## Pr2Pd2Pb (P4/mbm)
r2SCAN meta-GGA results
volume: 24.7 Å³ per atom
lab value: volume 23.81 Å³/atom (diffraction)

## PaRhSbH (P3m1)
r2SCAN meta-GGA results
volume: 17.3 Å³ per atom

## pyrochlore Tb2Ru2O7
r2SCAN meta-GGA results
volume: 12.0 Å³ per atom

## Y6BiAs4 (Cmcm)
r²SCAN+rVV10 results
volume: 26.4 Å³ per atom